First-principles data

DFT-PBEsol predicts that In₄Ga₃Sb₇ [R3m, #160] (R3m-ordered, unlike-pair fraction 29%) has a unit-cell parameter a of 4.492 angstrom, a c of 77.03 angstrom, a volumetric mass density of 5.629 g/cm³ and an average nearest-neighbor distance ⟨dNN⟩ of 2.719 angstrom.
DFT-PBEsol predicts that ordered In₀.₅Ga₀.₅Se₀.₂₅Te₀.₇₅ [Fmm2, #42] has a unit-cell parameter a of 6.573 angstrom, a lattice constant b of 11.53 angstrom, a c of 11.66 angstrom, a volumetric mass density of 6.243 g/cm³ and an average nearest-neighbor distance ⟨dNN⟩ of 2.734 angstrom.
DFT-PBEsol predicts that Sn3As4 [I-43d] (at 20 GPa) has a unit-cell parameter a of 8.021 angstrom, a volumetric mass density of 8.440 g/cm³, an average nearest-neighbor distance ⟨dNN⟩ of 2.696 angstrom and a mean bond length between the As site and its 3 nearest neighbours of 2.696 angstrom.
DFT-PBEsol predicts that NbZrO4 [P-4m2] (+2.4% biaxial strain in the (001) plane) has a unit-cell parameter a of 3.644 angstrom, a c of 5.004 angstrom, a volumetric mass density of 6.201 g/cm³, an average nearest-neighbor distance ⟨dNN⟩ of 2.082 angstrom, a minimum distance from Zr to its nearest neighbors of 2.098 angstrom and a maximum distance from Zr to its first-shell neighbors of 2.098 angstrom.
DFT-PBE gives a two-dimensional crystal of ordered Sn₀.₅Ge₀.₅Sb₂Te₄ (in-plane uniaxial ε = -1.6%, ⊥ shortest lattice translation) a unit-cell parameter a of 4.326 angstrom, a lattice constant b of 7.352 angstrom, an average nearest-neighbor distance ⟨dNN⟩ of 2.987 angstrom, a vertical distance between the top and bottom atoms of 11.42 angstrom, a minimum distance from Ge to its nearest neighbors of 2.788 angstrom and a maximum distance from Ge to its first-shell neighbors of 2.838 angstrom.
DFT-PBE gives alabandite (MnS) (remark: not the ground state) a unit-cell parameter a of 5.107 angstrom, a volumetric mass density of 4.337 g/cm³ and an average nearest-neighbor distance ⟨dNN⟩ of 2.554 angstrom. Measurements on it find a = 5.225 Å (NaCl-type) and a density of 4 g/cm³.
PBE+U predicts that CrWO₅ [P4/n, #85] has a unit-cell parameter a of 6.985 angstrom and a c of 3.729 angstrom.
DFT-PBE predicts that CuPb4Se4S4 [R3m] has a unit-cell parameter a of 8.018 angstrom, a c of 19.36 angstrom, a volumetric mass density of 6.177 g/cm³ and an average nearest-neighbor distance ⟨dNN⟩ of 2.594 angstrom.
DFT-PBEsol predicts that TiNi [Pmma] (at 9 GPa) has a unit-cell parameter a of 4.172 angstrom, a lattice constant b of 2.618 angstrom, a c of 4.518 angstrom, a volumetric mass density of 7.171 g/cm³ and an average nearest-neighbor distance ⟨dNN⟩ of 2.499 angstrom. Experiment gives TiNi (austenite, Pm-3m) at ambient pressure a density of 6.45 g/cm³.
DFT-PBEsol predicts that a two-dimensional crystal of W₃S₄Se₂ (uniaxially strained by +1.5% along a shortest lattice vector) has a unit-cell parameter a of 3.236 angstrom, a lattice constant b of 16.50 angstrom, an average nearest-neighbor distance ⟨dNN⟩ of 2.422 angstrom, a vertical distance between the top and bottom atoms of 3.290 angstrom, a minimum distance from W to its nearest neighbors of 2.385 angstrom and a maximum distance from W to its first-shell neighbors of 2.529 angstrom.
DFT-PBE gives ordered CdSe₀.₂₅Te₀.₇₅ [R3m, #160] (under 2 GPa pressure) a unit-cell parameter a of 4.542 angstrom, a c of 44.44 angstrom, a volumetric mass density of 5.719 g/cm³, an average nearest-neighbor distance ⟨dNN⟩ of 2.755 angstrom, a minimum distance from Te to its nearest neighbors of 2.805 angstrom and a maximum distance from Te to its first-shell neighbors of 2.829 angstrom.
PBE+D3(BJ) predicts that HfVS₄ [P-3m1, #164] ((0001) biaxial strain, ε = -1%) has a unit-cell parameter a of 3.399 angstrom, a c of 22.37 angstrom, a volumetric mass density of 5.309 g/cm³, an average nearest-neighbor distance ⟨dNN⟩ of 2.442 angstrom, a minimum distance from S to its nearest neighbors of 2.387 angstrom and a maximum distance from S to its first-shell neighbors of 2.496 angstrom.
PBE+U gives NaCu₂CrF₇ [C2/c, #15] a unit-cell parameter a of 12.56 angstrom, a lattice constant b of 7.385 angstrom, a c of 7.240 angstrom and a conventional unit cell angle β of 121.9 degrees.
DFT-PBE predicts that Al5InWO12 [P1] has a unit-cell parameter a of 5.658 angstrom, a lattice constant b of 5.793 angstrom, a c of 6.050 angstrom, a volumetric mass density of 5.493 g/cm³, an average nearest-neighbor distance ⟨dNN⟩ of 1.895 angstrom and a minimum distance from Al to its nearest neighbors of 1.830 angstrom.
DFT-PBEsol gives CuGaS₂ [P6₃/mmc, #194] a unit-cell parameter a of 3.580 angstrom, a c of 13.66 angstrom, a volumetric mass density of 4.323 g/cm³ and an average nearest-neighbor distance ⟨dNN⟩ of 2.197 angstrom. As measured, CuGaS2 (chalcopyrite, I-42d) has a density of 4.35 g/cm³.
DFT-PBEsol gives stannite Cu2ZnGeSe4 [I-42m] (+3% biaxial strain in the (001) plane) a unit-cell parameter a of 5.729 angstrom, a c of 10.67 angstrom, a volumetric mass density of 5.509 g/cm³, an average nearest-neighbor distance ⟨dNN⟩ of 2.406 angstrom, a minimum distance from Ge to its nearest neighbors of 2.438 angstrom and a maximum distance from Ge to its first-shell neighbors of 2.438 angstrom. When unstrained Cu2ZnGeSe4 (I-42m) is measured, a = 5.61 Å (reported as stannite, Cu/Zn disorder likely, X-ray diffraction). When unstrained Cu2ZnGeSe4 (stannite, I-42m) is measured, the density is 5.48 g/cm³ (pycnometry).
DFT-PBEsol gives Ti₃TaAl₈ [Imm2, #44] ((010) biaxial strain, ε = +2%) a unit-cell parameter a of 4.008 angstrom, a lattice constant b of 3.888 angstrom, a c of 24.68 angstrom, a volumetric mass density of 4.667 g/cm³, an average nearest-neighbor distance ⟨dNN⟩ of 2.731 angstrom and a minimum distance from Ta to its nearest neighbors of 2.737 angstrom.
DFT-PBE gives TbCr₄In₈ [Fmm2, #42] a unit-cell parameter a of 5.951 angstrom, a lattice constant b of 13.71 angstrom and a c of 13.75 angstrom.
DFT (LDA) predicts that ordered In₀.₅Al₀.₅N [P3m1, #156] ((0001) biaxial strain, ε = +1.5%) has a unit-cell parameter a of 3.333 angstrom, a c of 5.363 angstrom, a volumetric mass density of 5.467 g/cm³, an average nearest-neighbor distance ⟨dNN⟩ of 1.951 angstrom, a minimum distance from N to its nearest neighbors of 1.859 angstrom and a maximum distance from N to its first-shell neighbors of 2.165 angstrom.
DFT (LDA) predicts that Pb₂TaSnO₆ [P4/mmm, #123] has a unit-cell parameter a of 5.722 angstrom, a c of 4.029 angstrom, a volumetric mass density of 10.20 g/cm³ and an average nearest-neighbor distance ⟨dNN⟩ of 2.155 angstrom.
DFT-PBEsol gives c-Zr3N4 [I-43d] a unit-cell parameter a of 6.705 angstrom, a volumetric mass density of 7.264 g/cm³ and an average nearest-neighbor distance ⟨dNN⟩ of 2.234 angstrom. As measured, it has a = 6.74 Å (powder) and a density of 7.15 g/cm³ (cubic (c-Zr3N4)).
DFT (LDA) predicts that ordered Sn₀.₅Ge₀.₂₅Si₀.₂₅ [R3m, #160] has a unit-cell parameter a of 4.216 angstrom, a c of 21.15 angstrom, a volumetric mass density of 5.173 g/cm³, an average nearest-neighbor distance ⟨dNN⟩ of 2.559 angstrom, a minimum distance from Ge to its nearest neighbors of 2.523 angstrom and a maximum distance from Ge to its first-shell neighbors of 2.623 angstrom.
DFT-PBEsol predicts that Ga2NAs [P3m1] has a unit-cell parameter a of 3.571 angstrom, a c of 6.024 angstrom, a volumetric mass density of 5.700 g/cm³, an average nearest-neighbor distance ⟨dNN⟩ of 2.090 angstrom, a minimum distance from N to its nearest neighbors of 1.948 angstrom and a maximum distance from N to its first-shell neighbors of 2.123 angstrom.
DFT-PBEsol predicts that ordered NiGe₀.₅Si₀.₅ [P2₁, #4] ((001) biaxial strain, ε = +0.5%) has a unit-cell parameter a of 4.604 angstrom, a lattice constant b of 4.550 angstrom, a c of 4.568 angstrom, a volumetric mass density of 7.572 g/cm³, an average nearest-neighbor distance ⟨dNN⟩ of 2.367 angstrom and a minimum distance from Si to its nearest neighbors of 2.339 angstrom.